Simulation summary

LiCrRu₂ (No. 225), Ir-on-Ru substitution (Ir_{Ru}), 1 in 16 by r²SCAN => electronic density of states near the Fermi level (within about 0.4 eV) 0.676 states/eV per atom
Al₅BP₆ (No. 8), neutral native Al interstitial (Alᵢ), 36-atom cell, from the pure elements by PBE+D3(BJ) (remark: doubtful: it includes the strain energy of another functional's geometry) => defect formation enthalpy ΔH_f 1.4 eV
L10 FePd(110) surface, 9.4 Å film by BLYP => magnetization M 1.7 Bohr magnetons per atom
Mo2GaC MAX phase (P63/mmc), Sn substituting for Ga, under +1.2% of biaxial strain in the (0001) plane (on the ordered crystal's own axes), 25% Sn by WC => electronic density of states near the Fermi level (within about 0.4 eV) 0.602 states/eV per atom
cubic perovskite CsCdF3 (Pm-3m) by r²SCAN => computed widest gap in the density of states around E_F 4.126 eV, computed HOMO-LUMO gap 4.126 eV
TiMo₂RuN₂(100) surface (No. 44), 4.2 Å film by PBE => electronic density of states near the Fermi level (within about 0.2 eV) 0.873 states/eV per atom
Heusler MnNi₂Sb(110) surface (No. 225), 8.3 Å film by LDA => workfunction 4.7 eV
yuanjiangite (AuSn) by PBE => formation energy per atom -0.1 eV per atom; vs measured: formation enthalpy = -31 kJ/mol (nickel arsenide structure)
Na₃SbO₃ (No. 217) by PBEsol => formation energy per atom -1.6 eV per atom
Ni₃Ga₄(001) surface (No. 12), 4.6 Å film by PET-OMat-S (machine-learned potential) => surface energy 1.0 J/m2
MgSiN2 (P3m1) by PBEsol => cell parameter a 3.084 angstrom, c-axis length 5.272 angstrom, mass per unit volume 3.075 g/cm3, mean nearest-neighbour distance 1.783 angstrom, separation of the closest pair of atoms 1.640 angstrom; vs measured: MgSiN2 (Pna21): density = 3.12 g/cm³ (X-ray density, X-ray powder diffraction)
Ga3AlN4 (Cmmm), C substituting for N (next to 1 Al and 5 Ga), 25% C by PBE (remark: doubtful) => cell spin magnetic moment 0.125 μB, maximum atom-resolved spin moment 0.036 μB
W₂SSe₃ (No. 156), neutral vacant S site (Va_{S}), 24-atom cell, from the pure elements by PBE+D3(BJ) => defect formation enthalpy ΔH_f 3.8 eV
Si4Ge3C (Pm) by GFN1-xTB (tight binding) => electronic density of states near the Fermi level (within about 0.4 eV) 0.105 states/eV per atom
anti-La2O3-type Mg₃Sb₂, neutral vacant Mg site (Va_{Mg}) (6-fold site), 30-atom cell, Sb-rich by MACE-MPA-0 (machine-learned potential) => defect formation enthalpy ΔH_f 0.7 eV
LaYH₆O₆ (No. 174) by PBEsol => mean electronic dielectric constant ε_∞ 3.486, directionally averaged long-wavelength refractive index 1.867, linear birefringence (e-ray index minus o-ray index) 0.072
Ga2TeSe (P63mc), sheet, 1 layer by r2SCAN+D3(BJ) => formation energy per atom -0.5 eV per atom
In₂GaP₂As(100) surface (No. 44), 4.2 Å film by PBE => surface energy 0.4 J/m2
hexagonal NiSe (No. 194), In-on-Ni substitution (In_{Ni}), 1 in 16 by LDA (remark: doubtful) => substitution energy 1.0 eV
CsCl-type CsBr(110) surface, 18.0 Å film by LDA+SOC => computed E_g (direct) 3.740 eV; vs measured: bulk CsBr (Pm-3m): band gap = 7.3 eV
Al2GaN3 (I4/mmm), S substituting for N (next to 2 Al and 4 Ga), 1 in 15 by RPBE (remark: doubtful: it includes the strain energy of another functional's geometry) => substitution energy 3.2 eV
GeSi9 (I-4m2) by GFN1-xTB (tight binding) => shear modulus (VRH average) 45.13 GPa, Young's modulus E in the Hill approximation 114.7 GPa, single-crystal elastic constant C11 151.0 GPa, single-crystal elastic constant C12 37.83 GPa
β-InSe (P63/mmc), sheet, 3 layers by PBE+D3(BJ) => cleavage energy E_cl 0.3 J/m2
CdZnO₂ (No. 156), N-on-O substitution (N_{O}) (next to 1 Cd and 3 Zn), 12.5% N by PBE (remark: doubtful) => cell spin magnetic moment 0.970 μB, maximum atom-resolved spin moment 0.366 μB